AlB2-type LuB2 in P6/mmm was studied in DFT-PBEsol (remark: doubtful), where its resistivity from phonons at 300 K (in the basal plane) equals 9.196 μΩ cm, its resistivity from phonons at 300 K (along c) equals 10.35 μΩ cm and its electron-phonon coupling constant λ equals 0.358.
Within DFT-PBEsol, CuRh in P3m1 is found to have a resistivity from phonons at 300 K (in the basal plane) of 10.98 μΩ cm, a resistivity from phonons at 300 K (along c) of 13.27 μΩ cm, an electron-phonon coupling constant λ of 0.304 and an electrons' mean free path at 300 K of 7.123 nm.
VMoC₂ in P-3m1 was studied in DFT (r2SCAN), where its resistivity from phonons at 300 K (in the basal plane) equals 46.31 μΩ cm, its resistivity from phonons at 300 K (along c) equals 45.20 μΩ cm, its electron-phonon coupling constant λ equals 1.124 and its electrons' mean free path at 300 K equals 1.810 nm.
Within DFT-PBEsol, Ni2B in I4/mcm is found to have a resistivity from phonons at 300 K (in the basal plane) of 9.709 μΩ cm, a resistivity from phonons at 300 K (along c) of 6.176 μΩ cm, an electron-phonon coupling constant λ of 0.198 and an electrons' mean free path at 300 K of 10.93 nm. In the lab, it shows a resistivity of 14 μΩ cm (298 K).
Within DFT (r2SCAN), IrO₂ in P4₂/mnm (+2.4% biaxial strain parallel to (001)) is found to have a resistivity from phonons at 300 K (in the basal plane) of 8.764 μΩ cm, a resistivity from phonons at 300 K (along c) of 15.75 μΩ cm, an electron-phonon coupling constant λ of 0.181 and an electrons' mean free path at 300 K of 12.97 nm. When unstrained IrO2 (rutile, P42/mnm) is measured, the resistivity is 28 μΩ cm (single crystal, in the basal plane, 300 K, resistivity) and the resistivity is 49 μΩ cm (single crystal, along c, 300 K, resistivity).
Within DFT (r2SCAN), AgLi in P-6m2 is found to have a resistivity from phonons at 300 K (in the basal plane) of 5.749 μΩ cm, a resistivity from phonons at 300 K (along c) of 7.829 μΩ cm, an electron-phonon coupling constant λ of 0.324 and an electrons' mean free path at 300 K of 15.55 nm.
Within DFT-PBEsol, LaIr2Si2 in I4/mmm is found to have a resistivity from phonons at 300 K (in the basal plane) of 34.00 μΩ cm, a resistivity from phonons at 300 K (along c) of 13.15 μΩ cm, an electron-phonon coupling constant λ of 0.365 and an electrons' mean free path at 300 K of 8.871 nm.
Within DFT (r2SCAN), D022 Al₃Nb (remark: doubtful) is found to have a resistivity from phonons at 300 K (in the basal plane) of 22.46 μΩ cm, a resistivity from phonons at 300 K (along c) of 20.53 μΩ cm, an electron-phonon coupling constant λ of 0.067 and an electrons' mean free path at 300 K of 49.41 nm.
Within DFT-PBEsol, Ti2CS in P63/mmc (at 5 GPa) is found to have a resistivity from phonons at 300 K (in the basal plane) of 12.72 μΩ cm, a resistivity from phonons at 300 K (along c) of 15.04 μΩ cm, an electron-phonon coupling constant λ of 0.112 and an electrons' mean free path at 300 K of 22.12 nm. Experimentally, Ti2CS (211 MAX phase, P63/mmc) at ambient pressure has a resistivity of 52 μΩ cm (300 K).
Within DFT-PBEsol, AlB2-type ZrB₂ (at 10 GPa) is found to have a resistivity from phonons at 300 K (in the basal plane) of 3.888 μΩ cm, an electron-phonon coupling constant λ of 0.108 and an electrons' mean free path at 300 K of 57.56 nm. As measured, ZrB2 (hexagonal, P6/mmm) at ambient pressure has a resistivity of 9.2 μΩ cm.
Within DFT-PBEsol, CsCl-type RuTi (+0.5% biaxial strain parallel to (001)) is found to have a resistivity from phonons at 300 K (in the basal plane) of 5.285 μΩ cm, a resistivity from phonons at 300 K (along c) of 5.270 μΩ cm, an electron-phonon coupling constant λ of 0.140 and an electrons' mean free path at 300 K of 33.68 nm.
Zr2HfC in P63/mmc (on the lattice of Zr2RuC) was studied in DFT-PBEsol, where its resistivity from phonons at 300 K (in the basal plane) equals 17.15 μΩ cm, its resistivity from phonons at 300 K (along c) equals 17.18 μΩ cm, its electron-phonon coupling constant λ equals 0.277 and its electrons' mean free path at 300 K equals 10.12 nm.
MoTaCN in P3m1 was studied in DFT-PBEsol, where its resistivity from phonons at 300 K (in the basal plane) equals 23.92 μΩ cm, its resistivity from phonons at 300 K (along c) equals 25.73 μΩ cm, its electron-phonon coupling constant λ equals 0.284 and its electrons' mean free path at 300 K equals 10.08 nm.
Within DFT-PBEsol, delta-TiH₂ in Fm-3m (-4.5% biaxial strain parallel to (001)) is found to have a resistivity from phonons at 300 K (in the basal plane) of 14.60 μΩ cm, a resistivity from phonons at 300 K (along c) of 21.82 μΩ cm, an electron-phonon coupling constant λ of 0.179 and an electrons' mean free path at 300 K of 11.49 nm. In the lab, unstrained TiH2 (Fm-3m) shows a resistivity of 71 μΩ cm (polycrystal, 298 K, AC impedance at 10 Hz).
Within DFT-PBEsol, fluorite-type LaH2 in Fm-3m (-1.5% biaxial strain in the (001) plane) is found to have a resistivity from phonons at 300 K (in the basal plane) of 15.46 μΩ cm, a resistivity from phonons at 300 K (along c) of 17.22 μΩ cm, an electron-phonon coupling constant λ of 0.198 and an electrons' mean free path at 300 K of 10.60 nm. Experimentally, unstrained LaH2 (Fm-3m) has a resistivity of 30 μΩ cm (295 K).
ordered Zr₀.₅Ti₀.₅Ge in R-3m was studied in DFT-PBEsol, where its resistivity from phonons at 300 K (in the basal plane) equals 48.33 μΩ cm, its resistivity from phonons at 300 K (along c) equals 34.07 μΩ cm, its electron-phonon coupling constant λ equals 0.220 and its electrons' mean free path at 300 K equals 11.14 nm.
Within DFT-PBEsol, Ti2Ag in I4/mmm (-1.5% biaxial strain in the (001) plane) is found to have a resistivity from phonons at 300 K (in the basal plane) of 29.33 μΩ cm, a resistivity from phonons at 300 K (along c) of 21.95 μΩ cm, an electron-phonon coupling constant λ of 0.415 and an electrons' mean free path at 300 K of 5.680 nm.
rutile RuO₂ (at 6 GPa) was studied in DFT-PBEsol, where its resistivity from phonons at 300 K (in the basal plane) equals 36.75 μΩ cm, its resistivity from phonons at 300 K (along c) equals 38.75 μΩ cm, its electron-phonon coupling constant λ equals 0.869 and its electrons' mean free path at 300 K equals 4.428 nm. In experiments on RuO2 (P42/mnm) at ambient pressure, the resistivity is 40 μΩ cm (298 K) and the resistivity is 36 μΩ cm (along c, 295 K, AC four-probe).
Within DFT-PBEsol, VMoC in P3m1 (cell parameters taken from TaVC) is found to have a resistivity from phonons at 300 K (in the basal plane) of 14.64 μΩ cm, a resistivity from phonons at 300 K (along c) of 11.61 μΩ cm, an electron-phonon coupling constant λ of 0.300 and an electrons' mean free path at 300 K of 7.786 nm.
AlB2-type TaB₂ was studied in DFT (r2SCAN), where its resistivity from phonons at 300 K (in the basal plane) equals 11.59 μΩ cm, its resistivity from phonons at 300 K (along c) equals 11.49 μΩ cm, its electron-phonon coupling constant λ equals 1.104 and its electrons' mean free path at 300 K equals 5.640 nm. In the lab, it shows a resistivity of 14 μΩ cm and a resistivity of 32.5 μΩ cm (298 K, probably sintered sample).
Al₂MoTi₃N₂ in P3m1 was studied in DFT-PBEsol, where its resistivity from phonons at 300 K (in the basal plane) equals 17.43 μΩ cm, its resistivity from phonons at 300 K (along c) equals 112.8 μΩ cm, its electron-phonon coupling constant λ equals 0.237 and its electrons' mean free path at 300 K equals 8.472 nm.
AlV₂C MAX phase in P6₃/mmc (at 6 GPa) was studied in DFT-PBEsol, where its resistivity from phonons at 300 K (in the basal plane) equals 11.28 μΩ cm, its resistivity from phonons at 300 K (along c) equals 50.05 μΩ cm, its electron-phonon coupling constant λ equals 0.273 and its electrons' mean free path at 300 K equals 8.455 nm. As measured, AlV2C (211 MAX phase, P63/mmc) at ambient pressure has a resistivity of 25 μΩ cm (300 K). As measured, AlV2C (P63/mmc) at ambient pressure has a resistivity of 80 μΩ cm (polycrystal, 295 K, four-probe).
Within DFT (r2SCAN), rock-salt TiN in Fm-3m (+2.4% uniaxial strain along [111], other dimensions held) is found to have a resistivity from phonons at 300 K (in the basal plane) of 19.15 μΩ cm, a resistivity from phonons at 300 K (along c) of 20.12 μΩ cm, an electron-phonon coupling constant λ of 0.822 and an electrons' mean free path at 300 K of 3.271 nm. When unstrained TiN (fcc, Fm-3m) is measured, the resistivity is 21.7 μΩ cm (293 K). When unstrained TiN (rock-salt, Fm-3m) is measured, the resistivity is 25 μΩ cm.
Within DFT-PBEsol, NiAs-type PdTe (-2.4% uniaxial strain parallel to [0001]) is found to have a resistivity from phonons at 300 K (in the basal plane) of 23.01 μΩ cm, a resistivity from phonons at 300 K (along c) of 16.15 μΩ cm, an electron-phonon coupling constant λ of 0.649 and an electrons' mean free path at 300 K of 5.634 nm. In experiments on unstrained PdTe (NiAs-type hexagonal, P63/mmc), the resistivity is 61.7 μΩ cm (single crystal, 300 K, four-probe resistivity). In experiments on unstrained PdTe (P63/mmc), the electron–phonon coupling constant is 0.7 (polycrystal, by McMillan's formula, McMillan formula from Tc and a Debye temperature of 200 K).